Compound, Symmetry, experiment, Method, Average volume per atom [Å³ per atom]
MgV4O10, P-1, -, r²SCAN+U, 12.6
SrMn23F48, P1, -, r²SCAN+U, 13.1
MgB2O4, Pbcn, -, r²SCAN, 9.7
Pr2CuAg, P4/mmm, -, r²SCAN, 25.1
Sr2DyRuO6, C2/m, -, r²SCAN+rVV10, 13.6
Cu15Te8, P3m1, -, GGA-PBEsol, 18.2
Li2BeSiO4, I-4, Li2BeSiO4 (Pc): volume = 8.88 Å³/atom (diffraction), r²SCAN, 8.8
KNaLaTaO5, P4/nmm, -, r²SCAN, 15.5
ordered Cd0.25Zn0.75Se, I-42m, -, r²SCAN+rVV10, 23.8
Mg2GaSbN4, Pmn21, -, r²SCAN, 12.8
BeCdGe2P4, I-4, -, r²SCAN+rVV10, 19.7
YAg6Si2, P4/mmm, -, r²SCAN, 17.9